{"compound": "Ga2AlP3", "space_group": "P3m1", "method": "r²SCAN", "wavenumber of the lowest-lying optical phonon at the Brillouin zone centre (negative if imaginary) [1/cm]": 54.21}
{"compound": "CSi2", "space_group": "P3m1", "method": "GGA-PBEsol", "density of electronic states g(E) within roughly 0.2 eV on either side of the Fermi level [states/eV per atom]": 0.191}
{"compound": "CuAl", "space_group": "P-6m2", "lab value": "CuAl (C2/m): volume 14.03 Å³/atom (diffraction)", "method": "GGA-PBE", "volume per atom [Å³ per atom]": 14}
{"compound": "MgCd2ZnO4", "space_group": "Pm", "system": "+1.2% (001) biaxial strain", "method": "MACE-MPA-0 (machine-learned potential)", "volume per atom [Å³ per atom]": 15}